Simulation summary

Crystal, Symmetry, Case, Method, Remark, Result, observed
FeBiSb, P2₁/c, -, DFT (PBE), -, a-axis length 6.787 angstrom; unit-cell parameter b 6.648 angstrom; cell parameter along the c axis 6.790 angstrom; conventional-cell β 119.0 °, -
TiNiGe, P4/nmm, -, DFT (PBEsol), -, "near-Fermi-level density of states (DOS, window half-width ≈ 0.2 eV) 0.499 states/eV per atom", -
ordered Mg₀.₅Cd₀.₅Cl₂, -, free-standing 2D crystal, r2SCAN meta-GGA, -, computed band gap Eg 5.06 eV, -
K2MnCoF6, P4/mmm, -, DFT (PBEsol), not the ground state, E_f -2.32 eV atom⁻¹, -
Sc₄Al₃N₇, R3̄m, "-4.5% (0001) biaxial strain, out-of-plane dimension fixed", LAK, -, computed smallest direct gap 1.933 eV, -
Be2InN2Cl, P-6m2, -, DFT (PBEsol), -, CBM effective mass 0.25 m_e, -
In7As2Sb5, R3m, -, PET-MAD-S 1.6 (machine-learned potential), -, average volume per atom 33.0 Å³ per atom, -
Al₄SiO₈, C2/m, at 1.5 GPa, r2SCAN meta-GGA, -, a-axis length 11.72 angstrom; unit-cell parameter b 2.850 angstrom; cell parameter along the c axis 9.018 angstrom; volumetric mass density 3.578 g/cm^3; mean nearest-neighbor separation 1.759 angstrom; mean first-shell distance at the Al site 1.846 angstrom, "Al4SiO8 (mullite, orthorhombic, Pbam) at ambient pressure: density 3.124 g/cm³ (298 K)"
Si7C4Ge3, Imm2, -, DFT (PBEsol), -, average volume per atom 13.8 Å³ per atom, -
Fe₂Co₃Ni₃, P4̄m2, under biaxial strain of -3% in the (001) plane, PW91, -, "near-Fermi-level density of states (DOS, window half-width ≈ 0.2 eV) 0.832 states/eV per atom; spin polarisation near the Fermi level -63.10 %; highest spin moment of any atom 2.809 Bohr magnetons", -
fluorite-type CoSi2, Fm-3m, -, r2SCAN meta-GGA, -, E_f -0.40 eV atom⁻¹, "formation enthalpy -98.7 kJ/mol (powder, 298 K, Knudsen effusion mass spectrometry)"
ordered Al₀.₇₅Ga₀.₂₅N, Pm3̄m, at 16 GPa, SCAN, doubtful, lowest optical phonon frequency at Γ (imaginary shown as negative) 264.6 cm-1, -
SnPtSe₄, -, free-standing 2D crystal, DFT (PBEsol), -, E_f -0.37 eV atom⁻¹, -
InAlN2, P3m1, -, rev-vdW-DF2, -, average volume per atom 13.3 Å³ per atom, -
ordered CdSe₀.₇₅Te₀.₂₅, P3m1, -, bond-order (force field), -, average volume per atom 29.0 Å³ per atom, -
Cs₂Ge₂Br₃I₃, Cm, under biaxial strain of -1.2% in the (001) plane, DFT-LDA, -, hole effective mass (harmonic mean over directions) 0.057 m_e, -
In₂AlBC₂, P6̄m2, at 2 GPa, DFT (PBEsol), -, a-axis length 3.135 angstrom; cell parameter along the c axis 9.774 angstrom; volumetric mass density 5.819 g/cm^3; mean nearest-neighbor separation 2.199 angstrom; mean In-site bond distance (CN = 18) 3.072 angstrom, -
Co2NiGe2Si, P3m1, -, MACE-MPA-0 (machine-learned potential), doubtful: it relaxed to a cell whose proportions differ from the given one's by over 8%, C11 178.3 GPa; C12 213.0 GPa; C13 84.25 GPa; C33 111.8 GPa; C44 -928.8 GPa, -
MoSe₂, -, free-standing 2D crystal, GFN1-xTB (tight binding), -, in-plane ⟨Y2D⟩ 74.27 N/m, -
Cd₃Se₂S, Imm2, -, PET-OMAD-S (machine-learned potential), -, E_f -0.59 eV atom⁻¹, -
PdNiAl4, P4/mmm, -, DFT (PBE), -, computed band gap Eg 0.00 eV, -
Pb2ZrTiO6, Pmm2, -, PW91, doubtful, hole effective mass (harmonic mean over directions) 0.567 m_e, -
PbCaZr₂O₆, P4/mmm, -, mBJ, -, computed band gap Eg 3.97 eV, -
Hf2ZrSnS8, P2/m, +1.2% biaxial strain in the (001) plane, PBE+D3(BJ), -, energy relative to the unstrained structure 2.616 meV atom⁻¹; half-trace of the in-plane stress tensor (compression negative) 1.742 GPa, -